We ran MS2 on rhombohedral potassium metaniobate and found that its atomic volume is 13.1 Å³ per atom. Measurements on KNbO3 (P4mm) find a volume of 12.98 Å³/atom (diffraction). When GaAlSb₂ in I-42d, no. 122 is calculated with mBEEF, the atomic volume is 29.1 Å³ per atom. When tungstenite (tungsten(IV) sulfide) in P6₃/mmc, no. 194 is calculated with r²SCAN+rVV10, the atomic volume is 18.1 Å³ per atom. When it is measured, the volume is 17.68 Å³/atom (diffraction). When half-Heusler MgPtSb in F-43m, no. 216 is calculated with HSE06, the atomic volume is 20.6 Å³ per atom.